First-principles data

r²SCAN predicts that CsAg2F7 (C2/c) has a heat of formation of -1.6 eV atom⁻¹.
r²SCAN predicts that SrY4Mg5 (P4/mmm) has a d(log moment)/d(log volume) of 0.25 and a bulk modulus (K) of 37.6 GPa.
HSE06 gives platinum dioxide (PtO2) (R-3m) a calculated band gap of 3.1 eV. In experiments on PtO2 (P-3m1), the band gap is 1.8 eV (nanostructure, quoted from Jin et al.).
r²SCAN gives Zr11Co4Cu9 (Cmmm) a main component Vzz of the EFG tensor at Co of 6.27 ×10²¹ V/m², a η of the EFG at Co of 0.36, a magnitude of CQ(Co) of 63.7 MHz and a highest nuclear quadrupole resonance frequency of cobalt of 13.5 MHz.